DFT results

InGaSc2N4 (space group P-42m), on the lattice of InGaAl2N4 by HSEsol → calculated smallest direct gap 3.750 eV
calcite-type aluminum orthoborate, +3% biaxial strain in the (0001) plane, other dimensions held by HSE06@PBE → calculated smallest direct gap 7.612 eV
double perovskite strontium gallium tantalate (space group Fm-3m) by HSE06@PBE → calculated smallest direct gap 5.866 eV
H2TiTeO6 (space group R-3) by PW91 → calculated smallest direct gap 2.412 eV
bronze-phase titanium dioxide, +2.4% biaxial strain in the (001) plane, other dimensions held by GFN1-xTB (tight binding) → calculated smallest direct gap 2.104 eV; vs experimental value: unstrained TiO2 (anatase, I41/amd): smallest direct gap 3.5 eV
WSeTe, two-dimensional (2D) nanosheet by WC → calculated smallest direct gap 1.270 eV
Ba2ZrTiO6 (space group Fm-3m), -1.5% uniaxial strain along [111] by r2SCAN → calculated smallest direct gap 2.756 eV
SiGe5N8 (space group Pm), -3% biaxial strain in the (010) plane, other dimensions held by HSE06@PBE → calculated smallest direct gap 4.678 eV
silver antimony selenide (space group P3m1), at 2 GPa by r2SCAN → calculated smallest direct gap 0.603 eV
SiO2 (space group I41/amd) by mBJ → calculated smallest direct gap 8.100 eV; vs experimental value: SiO2 (P42/mnm): optical gap 8.75 eV (single crystal, 290 K, optical absorption threshold)
Hf3N2O3 (space group Cmcm), +2.25% uniaxial strain along [001], other dimensions held by PBEsol → calculated smallest direct gap 3.407 eV
palladium selenite, two-dimensional (2D) nanosheet by HSE06 → calculated smallest direct gap 3.247 eV
ScIn2GaO6 (space group R3), +1.5% biaxial strain in the (0001) plane by PBE → calculated smallest direct gap 2.485 eV
Zn8S5Se3 (space group P3m1), +2% uniaxial strain along [1-100] by HSE06@PBE → calculated smallest direct gap 2.414 eV
Sn4S5Se3 (space group P3m1), -3% biaxial strain in the (0001) plane by r²SCAN+rVV10 → calculated smallest direct gap 0.869 eV; vs experimental value: unstrained SnS1.25Se0.75 (alloy, P-3m1): optical gap 1.71 eV (300 K, piezoreflectance)
Au2ZnGeS4 (space group I-42m), at 6 GPa by PBE0 → calculated smallest direct gap 1.516 eV
Hg3Bi2S2Cl8 (space group C2/m) by r²SCAN+rVV10 → calculated smallest direct gap 3.445 eV; vs experimental value: band gap 3.26 eV (optical measurement)
wurtzite aluminum arsenide by PBE → calculated smallest direct gap 1.692 eV; vs experimental value: AlAs (F-43m): smallest direct gap 3.13 eV (Gamma-Gamma)
ReNbS2Te2, two-dimensional (2D) nanosheet, +2.4% biaxial strain in its plane by r2SCAN → calculated smallest direct gap 1.278 eV
GeSi3O8 (space group C2/m) by HSE06 → calculated smallest direct gap 5.815 eV
wurtzite gallium nitride, +4.5% shear strain between [1-100] and [0001] by PBE → calculated smallest direct gap 1.835 eV; vs experimental value: unstrained GaN (hexagonal, P63mc): band gap 3.4 eV
CdZnCl4, two-dimensional (2D) nanosheet by r2SCAN → calculated smallest direct gap 4.692 eV
indium monosulfide (space group C2/m), on the lattice of InSe by WC → calculated smallest direct gap 1.299 eV; vs experimental value: unstrained InS (Pnnm): smallest direct gap 2.44 eV (single crystal, 300 K, optical measurements)
tetragonal lead titanate by HSE06 → calculated smallest direct gap 3.909 eV